First-principles data

rigid-ion Morse (force field) run on clinopyroxene CaZnGe2O6 (space group C2/c) finished: average volume per atom = 12 A^3/atom; vs observed: volume = 12.01 Å³/atom (298 K, diffraction)
PET-OMat-S (machine-learned potential) run on Nb5Ge (space group Cmmm) finished: average volume per atom = 18 A^3/atom
r²SCAN+D3(BJ) run on Hf2Ta2TeSe (space group Imma) finished: average volume per atom = 22 A^3/atom
PET-OMat-S (machine-learned potential) run on Al2S3 (dialuminum trisulfide) (space group I41md) finished: average volume per atom = 25 A^3/atom
MACE-MPA-0 (machine-learned potential) run on ZrPtGe (space group Pnma) finished: average volume per atom = 17 A^3/atom; vs observed: volume = 16.91 Å³/atom (295 K, diffraction)
PBEsol run on La2Ru2Ga2C (space group C2/m) finished: average volume per atom = 19 A^3/atom
SG4 run on LiMgCl2Br (space group P21/m) finished: average volume per atom = 22 A^3/atom
PBEsol run on CaCuAsF (space group P4/nmm) finished: average volume per atom = 16 A^3/atom